Computed values

- Sr$_{2}$SnBi$_{2}$ (Cmc2$_{1}$, No. 36): TASK electron effective mass 0.26 m_0
- Ta$_{10}$MoW (P$\bar{1}$, No. 2): EAM (force field) transverse acoustic velocity v$_{T}$ in polycrystalline form 2.140 km/s, θ$_{D}$ from the mean sound velocity 275.0 K
- PtRh$_{2}$Cd (Cmmm, No. 65): DFT-PBEsol cell volume per atom 15.0 Å3/atom
- AgInSn (Pmc2$_{1}$, No. 26): rev-vdW-DF2 calculated VBM–CBM gap 0.00 eV
- Mg$_{2}$HfTiO$_{6}$ (R3, No. 146), -1.5% uniaxial strain along [0001]: DFT-r2SCAN lowest ω$_{opt}$(Γ) (< 0 if imaginary) 195.3 cm-1, ε$_{∞}$ (isotropic average) 4.349, directionally averaged long-wavelength refractive index 2.086, optical birefringence (extraordinary minus ordinary) -0.061
- TiO$_{2}$-II (Pbcn, No. 60), +2.4% uniaxial strain along [010]: DFT-PBEsol cell volume per atom 10.2 Å3/atom; vs experiment: unstrained TiO2 (P42/mnm): volume 10.39 Å³/atom (300 K, diffraction)
- BiSb$_{3}$S$_{2}$Te$_{4}$ (R3m, No. 160): PET-OMat-S+D3(BJ) (machine-learned potential) cell volume per atom 29.5 Å3/atom
- BeS (P$\bar{3}$m1, No. 164): TASK calculated VBM–CBM gap 4.85 eV; vs experiment: BeS (F-43m): band gap 5.5 eV
- Sc$_{4}$InAl (P$\bar{6}$m2, No. 187), +1.5% shear strain between [0001] and [1-100]: DFT-r2SCAN (remark: without LO-TO splitting) highest Γ-point phonon frequency 286 cm-1
- Zr$_{2}$PdNiCu$_{2}$In$_{2}$ (P$\bar{4}$m2, No. 115): DFT-r2SCAN E$_{form}$ -0.46 eV atom⁻¹
- CrFePd$_{8}$Au$_{2}$ (Fmmm, No. 69): PBEsol+DMFT (remark: not the ground state) max. long-lived d moment (PM state) 4.211 μ_B, largest instantaneous d-electron local moment 4.321 μ_B
- Cd3PbTeSSe2 (Cm, monoclinic), cell parameters taken from PbZn3TeSSe2: DFT-PBEsol (remark: without LO-TO splitting) highest Γ-point phonon frequency 299 cm-1
- GaAl$_{2}$N$_{3}$ (I$\bar{4}$m2, No. 119), at 6 GPa: DFT-r2SCAN lowest ω$_{opt}$(Γ) (< 0 if imaginary) 218.2 cm-1, isotropic average of the lattice thermal conductivity tensor at room temperature 153.0 W/m·K, κ$_{lat}$ ⊥ c at room temperature 183.0 W/m·K, mean phonon thermal conductivity κ$_{ph}$ at room temperature, excluding phonon-isotope scattering 161.6 W/m·K
- CdHg$_{3}$F$_{8}$ (Pm, No. 6): DFT-PBEsol (remark: doubtful) ε$_{∞}$ (isotropic average) 4.046, directionally averaged long-wavelength refractive index 2.011
- TaNi$_{2}$Si$_{2}$ (I4/mmm, No. 139): HSEsol lowest ω$_{opt}$(Γ) (< 0 if imaginary) 141.1 cm-1
- HfO2 (P42/nmc), at 2.5 GPa: DFT-PBEsol calculated smallest valence-to-conduction band gap at the same k-point 4.681 eV; vs experiment: HfO2 (monoclinic, P21/c) at ambient pressure: smallest direct gap 5.61 eV (powder, 300 K, diffuse reflectance)